PBEsol gives the (010) orthorhombic V3Cr surface (Immm) (6.2 Å slab) a work function Φ of 4.9 eV.

PBEsol+SOC predicts that the (111) cubic Tl2ReCl6 surface (Fm-3m) (5.6 Å slab) (remark: not the ground state; doubtful: it includes the strain energy of another functional's geometry) has a surface formation energy of 0.0 J m-2.

OFR2 predicts that N replacing O in tetragonal ScGeO (P4/nmm) (substitution level 1/8) (remark: doubtful: it includes the strain energy of another functional's geometry) has an energy of substitution of 3.5 eV.

MS0 predicts that Cl replacing Se in hexagonal Hf4SnC2Se (P-6m2) (substitution level 1/4) (remark: doubtful: it includes the strain energy of another functional's geometry) has an energy of substitution of 0.8 eV.

MN12-SX gives Na substituting for Ag in Ag3VTe4 (P-43m) (1 in 12) a calculated largest spacing between adjacent energy levels near the Fermi level of 1.238 eV and a calculated energy gap between occupied and unoccupied states of 1.238 eV.

HSE06 gives the (110) tetragonal ordered Cd0.5Zn0.5S surface (I-42d) (7.9 Å slab) a calculated bandgap of 3.1 eV.

HSE06 gives neutral H in an interstitial position in trigonal Ba3Hf2MnO9 (P-3m1) (30-atom host supercell) a calculated largest spacing between adjacent energy levels near the Fermi level of 2.709 eV, a calculated energy gap between occupied and unoccupied states of 2.709 eV, a total spin moment per cell of 7 μB and a highest spin moment of any atom of 3.445 μB.

PBEsol gives Ni replacing Co in a sheet of CoO2 (substitution level 1/12) a work function Φ of 7.6 eV.

r2SCAN gives the (100) tetragonal TiNi5Cu2 surface (I4/mmm) (3.6 Å slab) a density of electronic states g(E) within roughly 0.2 eV on either side of the Fermi level of 1.004 states/eV per atom.

PET-OMat-S+D3(BJ) (machine-learned potential) gives a neutral K-on-Rb antisite (site 1 of 2) in Rb2KTlI4 (P2/m) (32-atom cell, from the pure elements) an E_f of 0.0 eV.

r2SCAN gives the (001) surface of Ti2Ge (P4/nmm) (14.2 Å film) a density of electronic states g(E) within roughly 0.2 eV on either side of the Fermi level of 0.737 states/eV per atom.

PBEsol gives Ti substituting for Zr (next to 1 B and 5 N) in Zr5BN4 (I4/m) (1 in 15) an energy of substitution of 0.5 eV.

r2SCAN predicts that orthorhombic HfZr2Rh2NiAl3 (Amm2) has a volume per atom of 17 Å³/atom.

evGW0@r2SCAN gives orthorhombic CdSe (Pmmn) a calculated largest spacing between adjacent energy levels near the Fermi level of 1.462 eV and a calculated energy gap between occupied and unoccupied states of 1.462 eV. Experimentally, CdSe (phase not stated) has a band gap of 1.8 eV (bulk value).

PET-OMat-S (machine-learned potential) gives orthorhombic Y6Ir3CoNi2Zn3 (Imm2) a S-wave velocity of the polycrystalline material of 1.993 km/s and a ΘD (elastic) of 248.0 K.

EAM (force field) gives Ag7PdAl (Imm2) an isotropic shear modulus μ (Hill approximation) of 33.42 GPa, a polycrystalline Young's modulus (Hill) of 90.54 GPa, a highest phonon frequency at q = 0 for the cell used in the calculation of 226.1 cm⁻¹, a formation energy referenced to the I4/mmm phases of Pd8Al and Ag8Al of 23.80 meV per atom, a Poisson's ratio νH in the Hill approximation of 0.355 and an aggregate compressional wave velocity VP of 3.882 km/s.

PBEsol predicts that orthorhombic AgIn5 (Cmmm) has a softest optical mode frequency at q = 0 (negative if unstable) of 32.87 cm⁻¹.

r2SCAN+D3(BJ) gives 1T-NbSe2 a volume per atom of 22 Å³/atom. Measurements on NbSe2 (P-6m2) find a volume of 21.56 Å³/atom (diffraction).

PBEsol predicts that triclinic Ga2Al3InN6 (P1) has a volume per atom of 12 Å³/atom.

r2SCAN predicts that LuScC3N6 (R3) (remark: doubtful) has a me* of 1.80 mₑ.

LDA gives Zn replacing Sn in NiAs-type PtSn (P63/mmc) (substitution level 1/24) a density of electronic states g(E) within roughly 0.4 eV on either side of the Fermi level of 0.357 states/eV per atom.

MVS predicts that In8As3Sb5 (P-1) has a density of electronic states g(E) within roughly 0.4 eV on either side of the Fermi level of 0.430 states/eV per atom.

PBEsol predicts that the (11-20) rhombohedral CrIr2Pd surface (R-3m) (4.0 Å slab) has a calculated bandgap of 0.0 eV.

PBEsol gives the (0001) hexagonal LaH3O3 surface (3.8 Å slab) an EA of 1.6 eV.

HSE06 gives the (10-10) rhombohedral Pd5Ni surface (R32) (5.4 Å slab) a density of electronic states g(E) within roughly 0.2 eV on either side of the Fermi level of 0.413 states/eV per atom, a near-EF spin polarization of -58.71 % and a highest spin moment of any atom of 1.607 μB.

LDA gives V substituting for Zr in L12 ZrAl3 (Pm-3m) (1 in 8) (remark: doubtful) an energy of substitution of 1.8 eV.

LDA predicts that orthorhombic Zr3GeO (Cmcm) has a density of electronic states g(E) within roughly 0.2 eV on either side of the Fermi level of 0.412 states/eV per atom.

SevenNet-0 (machine-learned potential) predicts that Cu substituting for Cd (site 2 of 3) in MgCd7O8 (P3m1) (1 in 21) has an energy of substitution of 1.7 eV.

r2SCAN gives Mn replacing Cr in cubic CrAl (Fd-3m) (substitution level 1/16) (remark: doubtful: the moment doesn't fit the electron count, so bands are partly filled on this k-mesh) a total spin moment per cell of 0.803 μB and a highest spin moment of any atom of 3.333 μB.

BEEF-vdW predicts that Cd substituting for Al in Ti3Cu4Al2 (P-3m1) (1 in 8) has a density of electronic states g(E) within roughly 0.4 eV on either side of the Fermi level of 0.599 states/eV per atom, a near-EF spin polarization of 14.59 %, a total spin moment per cell of 6.077 μB and a highest spin moment of any atom of 0.658 μB.

r2SCAN gives cubic CuIr3In8 (Pm-3m) (remark: doubtful) an isotropic shear modulus μ (Hill approximation) of 32.36 GPa, a polycrystalline Young's modulus (Hill) of 88.04 GPa, a Poisson's ratio νH in the Hill approximation of 0.360, an aggregate compressional wave velocity VP of 3.820 km/s, a S-wave velocity of the polycrystalline material of 1.785 km/s and a ΘD (elastic) of 216.1 K.

HSE06 gives the (110) cubic AcSCl surface (F-43m) (22.1 Å slab) a surface formation energy of 0.5 J m-2.